DFT results

Measurements on NaIO3 (Pnma) find a volume of 14.94 Å³/atom (diffraction). At the r2SCAN+rVV10 level, NaIO₃ [No. 62] shows an atomic volume of 14.3 Å^3/atom.

At the r²SCAN level, Ir5Ga4Sn [I4mm] shows an atomic volume of 15.0 Å^3/atom.

In the lab, K3FeO4 (Pnma) shows a volume of 17.15 Å³/atom (diffraction). At the r2SCAN+U level, K₃FeO₄ [No. 42] shows an atomic volume of 17.1 Å^3/atom.

At the r²SCAN level, CsMgH₃ [No. 166] shows an atomic volume of 16.6 Å^3/atom.